At the r2SCAN level, SnGe5 [P21/m] (+0.5% biaxial strain in the (001) plane) shows a maximum first-shell Sn–neighbour separation r_max of 2.635 Å and an εzz (z normal to the (001) plane) of -0.254 %.
At the r2SCAN level, Y2Ni2CGe2 [#12] shows a unit-cell edge length a of 10.72 Å, a b-axis lattice constant of 3.943 Å, a cell parameter along the c axis of 6.811 Å, a volumetric mass density of 6.619 g cm⁻³, an average nearest-neighbor distance ⟨dNN⟩ of 2.175 Å and a ∠(a, c) of the conventional cell of 128.0 degrees.
At the DD-r2SCANH level, C4H8N10O8 [#2] shows a calculated min. direct gap of 5.426 eV.
According to TASK, NiAs-type BaO [P63/mmc] (at 4 GPa) has a CBM effective mass of 0.50 m0. As measured, BaO (phase not stated) at ambient pressure has an electron mass of 0.59 m_e (600 K, Hall mobility).
At the LDA level, intermetallic WNb4 [#12] shows an electronic density of states near the Fermi level (within about 0.2 eV) of 1.199 states/eV per atom.
At the HSE06 level, In5PAs3Sb [#44] shows a calculated bandgap energy of 0.3 eV.
At the OFR2 level, FeAg8 [I4/mmm] (remark: doubtful: it includes the strain energy of another functional's geometry) shows a formation energy from the elements of 0.2 eV per atom.
At the evGW0@r2SCAN level, barium tin fluoride (Ba3SnF2) [#63] (at 1 GPa) shows an onset of the high-absorption region (α ≥ 10/μm) of 1.620 eV, an optical reflectivity at a wavelength of 589 nm of 39.45 %, an index of refraction at 589 nm of 3.339, a 589 nm extinction coefficient of 1.797, an index of refraction at 193 nm of 0.777 and a 193 nm extinction coefficient of 1.077.
According to PBEsol, calcium cadmium copper oxide (CaCdCu4O6) [#25] has an atomic volume of 12 Å³ per atom.
According to r2SCAN+rVV10, calcium vanadium oxide (Ca2VO4) [#55] (spins ferromagnetic) has a total magnetic moment per atom of 0.1 μB per atom.
According to PBEsol, Cd2Zn3S3Se2 [#160] (+0.8% uniaxial strain along [0001]) has an average Poisson strain of -0.235 %.
According to r2SCAN+D3(BJ), C18H10S4 [#2] (at 6 GPa) has a mh* (harmonic average over directions) of 0.666 m0.
At the M06-SX level, rhombohedral antimony tritelluride [#166] (+1.2% shear strain between [11-20] and [1-100]) shows a calculated bandgap energy of 0.5 eV. Experimentally, unstrained Sb2Te3 (layered quintuple-layer structure, R-3m) has a band gap of 0.2 eV (scanning tunneling spectroscopy).
According to SCAN, WPbS2Se2 [#156] has an electronic density of states near the Fermi level (within about 0.2 eV) of 0.339 states/eV per atom.
At the SevenNet-l3i5 (machine-learned potential) level, Na2BaSrB2O6 [#12] (C2/m order with 60% unlike pairs) shows a formation energy from the elements of -2.5 eV per atom.
At the HSE06 level, Cs6BiSbS6 [#160] (remark: doubtful: it includes the strain energy of another functional's geometry) shows a formation energy from the elements of -1.0 eV per atom.